DFT results

Calculations on SnPb6Se7 [R-3, No. 148] with SevenNet-0 (machine-learned potential) yield a Hill shear modulus of 18.13 GPa, a VRH Young's modulus of 47.48 GPa, a c11 of 64.99 GPa, a c12 of 24.30 GPa, a c13 of 35.16 GPa and a c33 of 54.25 GPa. With PBEsol, we obtain for ordered Cs0.5Na0.5H [R-3m, No. 166] a Hill shear modulus of 7.41 GPa, a VRH Young's modulus of 19.02 GPa, a c11 of 21.18 GPa, a c12 of 13.27 GPa and a c13 of 7.03 GPa. Calculations on Sb2GeO5 [Cmc21, No. 36] with MACE-MPA-0+D3(BJ) (machine-learned potential) yield a Hill shear modulus of 27.91 GPa, a VRH Young's modulus of 72.28 GPa, a Poisson's ratio (Voigt–Reuss–Hill average) of 0.295, a vL (polycrystal) of 4.105 km/s, a transverse sound velocity vt of the polycrystalline aggregate of 2.215 km/s and a θD^el of 302.2 K. With PET-OMat-S (machine-learned potential), we obtain for NiPdGeSi [Pmn21, No. 31] a Hill shear modulus of 49.04 GPa and a VRH Young's modulus of 131.3 GPa. With MACE-MPA-0+D3(BJ) (machine-learned potential), we obtain for ordered AlSe0.875S0.125 [Cm, No. 8] a Hill shear modulus of 18.58 GPa, a VRH Young's modulus of 47.10 GPa and a Poisson's ratio (Voigt–Reuss–Hill average) of 0.267. Calculations on ordered Cd0.5Zn0.5O [P-4m2, No. 115] with LDA yield a Hill shear modulus of 23.31 GPa, a VRH Young's modulus of 66.20 GPa, a c11 of 185.7 GPa, a c12 of 91.18 GPa, a c13 of 133.0 GPa and a c33 of 161.4 GPa. With PET-OMAD-S (machine-learned potential), we obtain for Ag2NaSbS4 [I-42m, No. 121] a Hill shear modulus of 8.13 GPa, a VRH Young's modulus of 22.81 GPa, a c11 of 55.65 GPa, a c12 of 40.90 GPa, a c13 of 37.78 GPa and a c33 of 36.73 GPa. With r2SCAN, we obtain for L12 In3Y a Hill shear modulus of 28.16 GPa, a VRH Young's modulus of 73.13 GPa, a c11 of 97.36 GPa, a c12 of 41.99 GPa, a c44 of 28.49 GPa and a Poisson's ratio (Voigt–Reuss–Hill average) of 0.298. With PET-MAD-S 1.6 (machine-learned potential), we obtain for ordered InP0.2As0.8 [R3m, No. 160] a Hill shear modulus of 24.70 GPa, a VRH Young's modulus of 64.78 GPa, a c11 of 95.93 GPa, a c12 of 40.88 GPa, a c13 of 34.46 GPa and a c33 of 104.2 GPa. Calculations on cubic tungstic oxide with r2SCAN yield a Hill shear modulus of 135.9 GPa, a VRH Young's modulus of 346.4 GPa, a c11 of 663.0 GPa, a c12 of 51.73 GPa and a c44 of 73.49 GPa. Calculations on WMoN2 [Pmma] with SevenNet-l3i5 (machine-learned potential) yield a Hill shear modulus of 131.6 GPa, a VRH Young's modulus of 350.6 GPa, a Poisson's ratio (Voigt–Reuss–Hill average) of 0.332, a vL (polycrystal) of 6.474 km/s, a transverse sound velocity vt of the polycrystalline aggregate of 3.245 km/s and a θD^el of 499.3 K. Experimentally, Cr (Im-3m) has a shear modulus of 117 GPa (bcc), a Young's modulus of 290 GPa (wire), a C11 of 347 GPa, a C12 of 67.8 GPa (single crystal, 293 K), a C44 of 99 GPa (bcc, 298 K) and a Poisson's ratio of 0.21 (isotropic). Calculations on Cr [Im-3m] with PET-OMat-S (machine-learned potential) yield a Hill shear modulus of 117.9 GPa, a VRH Young's modulus of 296.6 GPa, a c11 of 418.7 GPa, a c12 of 96.44 GPa, a c44 of 95.51 GPa and a Poisson's ratio (Voigt–Reuss–Hill average) of 0.258. With MACE-MPA-0 (machine-learned potential), we obtain for InGa4AlN6 [P3m1] a Hill shear modulus of 91.50 GPa, a VRH Young's modulus of 229.4 GPa, a c11 of 293.9 GPa, a c12 of 101.5 GPa, a c13 of 67.63 GPa and a c33 of 333.4 GPa. Calculations on Al2GaP3 [Imm2, No. 44] with PET-OMat-S (machine-learned potential) yield a Hill shear modulus of 48.24 GPa and a VRH Young's modulus of 120.3 GPa. Calculations on Al3As2Sb [P3m1] (on the lattice of Al3P2Sb) with PBEsol yield a Hill shear modulus of 34.32 GPa, a VRH Young's modulus of 91.06 GPa, a c11 of 140.6 GPa, a c12 of 63.47 GPa and a c13 of 56.63 GPa. Calculations on MoZrCaO6 [P312, No. 149] with MACE-MPA-0 (machine-learned potential) yield a Hill shear modulus of 38.62 GPa, a VRH Young's modulus of 100.8 GPa, a c11 of 205.2 GPa, a c12 of 105.6 GPa, a c13 of 46.07 GPa and a c33 of 82.91 GPa. With PBE+D3(BJ), we obtain for CuAu-ordered GaP0.5As0.5 a Hill shear modulus of 47.43 GPa, a VRH Young's modulus of 117.9 GPa, a c11 of 148.6 GPa, a c12 of 25.89 GPa and a c13 of 54.53 GPa. Calculations on NiCo2Fe [P4/mmm, No. 123] with EAM (force field) yield a Hill shear modulus of 57.16 GPa, a VRH Young's modulus of 153.4 GPa, a c11 of 192.1 GPa, a c12 of 144.9 GPa, a c13 of 146.8 GPa and a c33 of 190.2 GPa. Calculations on CaPbAl4S8 [P422] with PET-MAD-S 1.6 (machine-learned potential) yield a Hill shear modulus of 24.94 GPa, a VRH Young's modulus of 62.55 GPa, a c11 of 61.81 GPa, a c12 of 29.19 GPa, a c13 of 19.80 GPa and a c33 of 134.5 GPa. When ZnSe (F-43m) is measured, the shear modulus is 29.1 GPa, the Young's modulus is 70.3 GPa (polycrystal, CVD), the C11 is 81 GPa (298 K), the C12 is 48.81 GPa (single crystal) and the C44 is 39.6 GPa (single crystal, 298 K). With PBE, we obtain for zinc-blende ZnSe [F-43m, No. 216] a Hill shear modulus of 26.90 GPa, a VRH Young's modulus of 69.71 GPa, a c11 of 79.70 GPa, a c12 of 45.58 GPa and a c44 of 36.50 GPa. Calculations on cubic cobalt hexafluorozirconate with MACE-MPA-0 (machine-learned potential) yield a Hill shear modulus of 26.23 GPa, a VRH Young's modulus of 71.09 GPa, a c11 of 163.7 GPa, a c12 of 40.64 GPa, a c44 of 13.57 GPa and a Poisson's ratio (Voigt–Reuss–Hill average) of 0.355. Calculations on Pd9Fe2Mn [P4/mmm, No. 123] with MACE-MPA-0 (machine-learned potential) yield a Hill shear modulus of 71.29 GPa, a VRH Young's modulus of 186.2 GPa, a c11 of 218.7 GPa, a c12 of 130.6 GPa, a c13 of 131.2 GPa and a c33 of 214.8 GPa. With PET-MAD-S 1.6 (machine-learned potential), we obtain for Zr4AlN3 [P63/mmc] a Hill shear modulus of 112.4 GPa, a VRH Young's modulus of 274.2 GPa, a c11 of 312.1 GPa, a c12 of 90.26 GPa, a c13 of 102.0 GPa and a c33 of 261.3 GPa. Calculations on Cu2Ag2Co [R3m, No. 160] with MACE-MPA-0 (machine-learned potential) yield a Hill shear modulus of 40.84 GPa, a VRH Young's modulus of 109.7 GPa, a c11 of 198.8 GPa, a c12 of 100.0 GPa, a c13 of 67.87 GPa and a c33 of 187.6 GPa.